First-principles data

Formula & Symmetry & System & Theory & Remark & Result & measured \\
\hline
CaF2-type CoSi$_{2}$(1 1 1) surface & - & 12.3 Å film & DFT (LDA) & - & WF 5.21 eV & CoSi2 (Fm-3m): work function 4.4 eV (approximate mid-value of reported values) \\
Al2SeS & R3m & - & PBE+D3(BJ) & - & volume 22.9 Å³ per atom & - \\
Cd2HgSeTe2 & P3m1 & Bi substituting for Se, 1 in 4 & MACE-MPA-0 (machine-learned potential) & - & substitution energy 1.58 eV & - \\
ilmenite LiNbO$_{3}$ & - & neutral niobium-site vacancy (V$_{\mathrm{Nb}}$), 40-atom cell, from the pure elements & PET-OMat-S (machine-learned potential) & - & formation energy 15.17 eV & - \\
B2 MgY(1 1 0) surface & Pm$\bar{3}$m, no. 221 & 16.1 Å film & DFT (LDA) & - & surface energy γ 1.10 J/m² & - \\
orthorhombic Fe$_{2}$SiP(0 1 0) surface & Pmc2$_{1}$, no. 26 & 11.8 Å film & DFT-PBEsol & doubtful & D(E) averaged from about 0.2 eV below to about 0.2 eV above E$_{F}$ 1.177 states/eV per atom & - \\
face-centered cubic Ni & - & - & DFT-PBEsol & - & volume 10.4 Å³ per atom & volume 10.94 Å³/atom (293 K, diffraction) \\
tetragonal Fe$_{5}$PtNi$_{4}$ & P4/mmm, no. 123 & manganese at the iron position (Mn$_{\mathrm{Fe}}$) (site 2 of 3), 20% Mn & BLYP & - & D(E) averaged from about 0.4 eV below to about 0.4 eV above E$_{F}$ 0.854 states/eV per atom; spin polarisation near the Fermi level -33.96 %; total magnetization of the cell 16.71 Bohr magnetons; maximum local spin moment 3.115 Bohr magnetons & - \\